Calculated properties

At the DFT-PBEsol level, monoclinic ordered Ge₀.₁₂₅Si₀.₈₇₅ (space group Pm) shows a calculated band gap of 0.2 eV.

At the PBE+D3(BJ) level, SnTiI8 (space group P2) shows a volume of 38 Å³/atom.

At the PET-OMat-S (machine-learned potential) level, trigonal GaIn₅P₃As₃ (space group P3m1) shows a volume of 27 Å³/atom.

At the DFT (r2SCAN) level, NiAgCu2 (space group I-4m2) (+2.4% uniaxial strain along [110], other dimensions held) shows a density of states within about 0.2 eV of the Fermi level of 0.451 states/eV per atom, a mean Fermi velocity of 5.922 10⁵ m/s, an energy relative to the unstrained cell of 4.563 meV/atom and a uniaxial stress, positive in tension of 4.950 GPa.

According to SevenNet-l3i5 (machine-learned potential), CaCu5-type lanthanum pentanickel has a formation energy of -0.3 eV/atom. In experiments on it, the formation enthalpy is -159.1 kJ/mol (298 K, HCl solution calorimetry).

According to GW (G0W0 from PBE), dolomite-type SrB₂SnO₆ has a calculated smallest direct gap of 6.790 eV.

According to DFT (LDA), an atomically thin sheet of Bi₆SSe₄Te₄ (remark: doubtful) has an ionization potential of 6.1 eV.

According to DFT-PBEsol, NiGe (space group P213) has a formation energy of -0.2 eV/atom.

At the DFT (r2SCAN) level, As2Pb2O7 (space group Fd-3m) shows a lattice constant a of 10.31 Å, a density of 8.203 g/cm³ and a mean distance to the nearest neighbour of 2.017 Å. Experimentally, As2Pb2O7 (phase not stated) has a density of 6.85 g/cm³ (given as specific gravity).

At the DFT-PBEsol level, hexagonal Ni₂Ge (dinickel germanide) (space group P6₃/mmc) shows a density of states within about 0.2 eV of the Fermi level of 0.599 states/eV per atom.

According to DFT-PBE, orthorhombic ordered Si₀.₅Ge₀.₅ (space group Pmma) (+1% biaxial strain in the (001) plane) has a longest distance from Si to its first shell of neighbours of 2.434 Å and a strain normal to the (001) plane of -0.703 %.

At the DFT-PBEsol level, monoclinic Ni₃Sn₂Bi₂ (space group C2/m) (+3% biaxial strain in the (001) plane) shows a volume of 20 Å³/atom.

According to MS2, rhombohedral ordered Ge₀.₅Si₀.₅C (space group R3m) has a calculated smallest direct gap of 2.271 eV.

According to SevenNet-0 (machine-learned potential), post-perovskite calcium ruthenium trioxide (remark: without LO-TO splitting) has a highest zone-center phonon of 527 cm-1.

At the DFT-PBEsol level, tetragonal Mn₃Ru₃Sn₂ (space group P4mm) (on the lattice of Mn3Co3Sn2) shows a magnetic moment of 0.9 μB/atom.

According to GW (G0W0 from LDA), 2H-silicon carbide (space group P6₃mc) (-1% biaxial strain in the (0001) plane) has a calculated band gap of 3.1 eV. Experiment gives unstrained SiC (2H, P63mc) a band gap of 3.3 eV (298 K, indirect, approximate).

According to BLYP, tetragonal HfNbO₄ (space group P4̄m2) (+1.5% uniaxial strain along [100]) has a density of states within about 0.2 eV of the Fermi level of 0.685 states/eV per atom, an energy relative to the unstrained cell of 1.807 meV/atom and a uniaxial stress, positive in tension of 3.306 GPa.

According to DFT (LDA), tetragonal Y₂CuO₄ (space group I4/mmm) (on the lattice of Y2AgO4) (remark: doubtful) has a density of states within about 0.2 eV of the Fermi level of 0.176 states/eV per atom.

At the DFT-PBEsol level, an atomically thin sheet of InI (indium(I) iodide) (-0.8% biaxial strain in its plane) shows a hole mass (harmonic mean over directions) of 0.236 m_e, an energy relative to the unstrained cell of 0.999 meV/atom and a mean in-plane stress, positive in tension of -0.232 N/m.

According to DFT-PBE, trigonal TiTaN₂ (space group P3m1) has a density of states within about 0.2 eV of the Fermi level of 0.721 states/eV per atom and a mean Fermi velocity of 2.719 10⁵ m/s.

According to non-SCC DFTB (tight binding), willemite-II silicon nitride has a bulk modulus of 346 GPa. Experimentally, Si3N4 (β, P63/m) has a bulk modulus of 234 GPa.

According to PBE+D3(BJ), Na3SbS3 (space group R3c) has a calculated band gap of 2.5 eV.

At the DFT-PBE level, trigonal AuCuSn₂ (space group P3̄m1) (-0.75% uniaxial strain along [1-100]) shows an energy relative to the unstrained cell of 0.101 meV/atom and a uniaxial stress, positive in tension of -0.248 GPa.

According to SevenNet-l3i5 (machine-learned potential), wurtzite InAs (space group P63mc) (-1.2% biaxial strain in the (11-20) plane) has a volume of 29 Å³/atom. Measurements on unstrained InAs (F-43m) find a volume of 27.79 Å³/atom (diffraction).